DFT results

Calculations on PbFCl in P6_3/mmc with PBE yield a unit cell dimension a of 4.250 Å and a c-axis length of 8.322 Å.
With PBE, we obtain for a cadmium-on-gallium substitution (CdGa) in Fe-Co-Ga-Al compound FeCoGaAl in P4mm (1 of 8 replaced) a unit cell dimension a of 2.889 Å, a c-axis length of 5.788 Å, an average nearest-neighbor distance at the 8-coordinate dopant site of 2.578 Å and a ΔV_atom/V_atom of 1.851 %.
With r2SCAN, we obtain for niobium diphosphide in C2/m a unit cell dimension a of 8.865 Å, a length of lattice vector b of 3.292 Å, a c-axis length of 7.548 Å, a density of 5.342 g/cm³, a mean nearest-neighbour distance of 2.458 Å and a conventional unit cell angle β of 119.1 degrees. Experimentally, it has a density of 5.392 g/cm³ (X-ray).
With PBEsol, we obtain for Au substituting for Ir (site 1 of 2) in Ir3Co5 in Fmm2 (under -3.6% of biaxial strain in the (100) plane ({11-20} on the underlying hexagonal axes), 8.33% Au) a unit cell dimension a of 5.405 Å, a length of lattice vector b of 7.999 Å, a c-axis length of 8.534 Å, an average nearest-neighbor distance at the 12-coordinate dopant site of 2.579 Å and a ΔV_atom/V_atom of 0.754 %.
With PBEsol, we obtain for Sb substituting for Sn in Si2GeSn in R3m (1 in 7) a unit cell dimension a of 4.066 Å, a c-axis length of 20.06 Å, an average nearest-neighbor distance at the 4-coordinate dopant site of 2.607 Å and a ΔV_atom/V_atom of -0.075 %.
Calculations on a carbon-on-nitrogen substitution (CN) in calcium subnitride in R-3m (C doping level: 25%) with PBEsol yield a unit cell dimension a of 3.627 Å, an average nearest-neighbor distance at the 6-coordinate dopant site of 2.453 Å and a ΔV_atom/V_atom of 4.894 %.
With rev-vdW-DF2, we obtain for MoWSTe3 in P3m1 (+2.4% biaxial strain in the (0001) plane, indexed on the ordered cell) a unit cell dimension a of 3.523 Å and a c-axis length of 13.45 Å.
With PBEsol, we obtain for orthorhombic nickel monogermanide a unit cell dimension a of 5.323 Å, a length of lattice vector b of 3.427 Å, a c-axis length of 5.741 Å, a density of 8.330 g/cm³, a mean nearest-neighbour distance of 2.323 Å and a minimum interatomic distance of 2.323 Å. As measured, NiGe (Pnma) has a = 5.381, b = 3.428, c = 5.811 Å (diffraction, on the paper's own axes).
With PBEsol, we obtain for Al2GaP2As in P3m1 a unit cell dimension a of 3.913 Å and a c-axis length of 9.579 Å.
Calculations on BaCuP in P63/mmc with LDA yield a unit cell dimension a of 4.086 Å, a c-axis length of 9.123 Å, a density of 5.837 g/cm³, a mean nearest-neighbour distance of 2.667 Å and a minimum interatomic distance of 2.359 Å. Experiment gives it a = 4.239 Å (X-ray diffraction).
With PBE, we obtain for NbCu3Se3S in R3m a unit cell dimension a of 7.955 Å and a c-axis length of 10.01 Å.
Calculations on a gallium-on-silicon substitution (GaSi) (site 1 of 4) in Ti3IrSi4 (titanium iridium silicide) in Pm (Ga doping level: 6.25%) with r2SCAN yield a unit cell dimension a of 4.907 Å, a length of lattice vector b of 3.783 Å, a c-axis length of 6.223 Å, an average nearest-neighbor distance at the 9-coordinate dopant site of 2.621 Å and a ΔV_atom/V_atom of 0.471 %.
Calculations on an aluminum-on-silicon substitution (AlSi) in MnP-type platinum monosilicide (Al doping level: 25%) with r2SCAN yield a unit cell dimension a of 5.569 Å, a length of lattice vector b of 3.612 Å, a c-axis length of 6.025 Å, an average nearest-neighbor distance at the 8-coordinate dopant site of 2.625 Å and a ΔV_atom/V_atom of 0.353 %.
Calculations on a germanium-on-aluminum substitution (GeAl) (next to 6 Al, 4 Ir and 4 Ni) in Ir-Co-Ni-Al compound IrCoNiAl3 in P4mm (Ge doping level: 16.7%) with PBEsol yield a unit cell dimension a of 2.911 Å, a c-axis length of 8.677 Å, an average nearest-neighbor distance at the 14-coordinate dopant site of 2.702 Å and a ΔV_atom/V_atom of 0.555 %.
With PBEsol, we obtain for lithium chloride in R-3m (+1% biaxial strain in the (111) plane) a unit cell dimension a of 3.614 Å and a c-axis length of 8.727 Å.
With PBE+D3(BJ), we obtain for a molybdenum-on-bismuth substitution (MoBi) in bismuth(V) fluoride in I4/m (1 of 4 replaced) a unit cell dimension a of 6.536 Å, a c-axis length of 4.364 Å, an average nearest-neighbor distance at the 6-coordinate dopant site of 1.841 Å and a ΔV_atom/V_atom of -1.995 %.
Calculations on Co3Ge2 (cobalt germanide) in P-6m2 with PBE yield a unit cell dimension a of 3.930 Å and a c-axis length of 4.868 Å.
Calculations on a fluorine-on-oxygen substitution (FO) (4-fold site) in Sr2ZrRuO6 (strontium zirconium ruthenium oxide) in I4/m (F doping level: 16.7%) with r2SCAN yield a unit cell dimension a of 5.732 Å, a c-axis length of 8.168 Å, an average nearest-neighbor distance at the 2-coordinate dopant site of 2.206 Å and a ΔV_atom/V_atom of 2.846 %.
With PBEsol, we obtain for Ti2InN3 (titanium indium nitride) in P-3m1 a unit cell dimension a of 3.068 Å, a c-axis length of 7.663 Å, a density of 6.716 g/cm³, a mean nearest-neighbour distance of 2.156 Å and a minimum interatomic distance of 2.103 Å.
Calculations on φ-AgIn2 in I4/mcm with PBE yield a unit cell dimension a of 6.938 Å and a c-axis length of 5.814 Å. Measurements on it find a = 6.881, c = 5.62 Å (diffraction).
With PBEsol, we obtain for a chlorine-on-sulfur substitution (ClS) (site 4 of 5) in Zn6S5Te in P3m1 (1 of 20 replaced) a unit cell dimension a of 3.896 Å, a c-axis length of 19.07 Å, an average nearest-neighbor distance at the 4-coordinate dopant site of 2.533 Å and a ΔV_atom/V_atom of 1.465 %.
Calculations on a germanium-on-silicon substitution (GeSi) in iron(II) orthosilicate spinel (1 of 4 replaced) with PBE yield a unit cell dimension a of 8.301 Å, an average nearest-neighbor distance at the 4-coordinate dopant site of 1.800 Å and a ΔV_atom/V_atom of 1.755 %.
With PBEsol, we obtain for a lanthanum-on-barium substitution (LaBa) (site 3 of 3) in Ba4Ta2O9 (barium tantalum oxide) in P6_3/m (1 of 8 replaced) a unit cell dimension a of 6.068 Å, a c-axis length of 15.85 Å, an average nearest-neighbor distance at the 6-coordinate dopant site of 2.371 Å and a ΔV_atom/V_atom of -3.819 %.
With PBE+D3(BJ), we obtain for Zn substituting for In (next to 1 Ga and 3 Se) in In2Ga2SSe3 in P3m1 (1 in 8) a unit cell dimension a of 3.869 Å, a c-axis length of 15.75 Å, an average nearest-neighbor distance at the 4-coordinate dopant site of 2.450 Å and a ΔV_atom/V_atom of -2.074 %.
With PBEsol, we obtain for a sulfur-on-phosphorus substitution (SP) (site 1 of 4) in ordered InP0.8As0.2 in R3m (S doping level: 8.33%) a unit cell dimension a of 4.209 Å, a c-axis length of 51.31 Å, an average nearest-neighbor distance at the 4-coordinate dopant site of 2.638 Å and a ΔV_atom/V_atom of 1.253 %.
With PBE, we obtain for the Pd-Ni-Al-Bi compound PdNiAlBi in Pmn2_1 a unit cell dimension a of 4.179 Å, a length of lattice vector b of 6.354 Å, a c-axis length of 5.279 Å, a density of 9.503 g/cm³, a mean nearest-neighbour distance of 2.600 Å and a minimum interatomic distance of 2.549 Å.
With r2SCAN, we obtain for Nb substituting for Ti in rock-salt TiN in Fm-3m (12.5% Nb) a unit cell dimension a of 4.264 Å, an average nearest-neighbor distance at the 6-coordinate dopant site of 2.165 Å and a ΔV_atom/V_atom of 1.691 %.
Calculations on InAl2GaAs3Sb in Cm with r2SCAN yield a unit cell dimension a of 13.87 Å, a length of lattice vector b of 4.170 Å, a c-axis length of 7.223 Å, a density of 4.721 g/cm³, a mean nearest-neighbour distance of 2.500 Å and a conventional unit cell angle β of 99.96 degrees.
Calculations on bismuth oxyselenide in I4/mmm with PBEsol yield a unit cell dimension a of 3.874 Å, a c-axis length of 12.15 Å, a density of 9.635 g/cm³, a mean nearest-neighbour distance of 2.504 Å and a minimum interatomic distance of 2.315 Å. Experimentally, it has a = 3.88, c = 12.16 Å (tetragonal layered).
Calculations on N substituting for C (site 3 of 4) in SnSi3C4 in P3m1 (6.25% N) with PBEsol yield a unit cell dimension a of 3.202 Å, a c-axis length of 10.49 Å, an average nearest-neighbor distance at the 4-coordinate dopant site of 1.964 Å and a ΔV_atom/V_atom of -0.456 %.
With rev-vdW-DF2, we obtain for W3NbSSe7 in P3m1 a unit cell dimension a of 3.320 Å and a c-axis length of 25.88 Å.
With PBE, we obtain for Ga substituting for Si (site 5 of 13) in GeSi13 in R3m (2.56% Ga) a unit cell dimension a of 3.886 Å, a c-axis length of 66.49 Å, an average nearest-neighbor distance at the 4-coordinate dopant site of 2.420 Å and a ΔV_atom/V_atom of 0.333 %.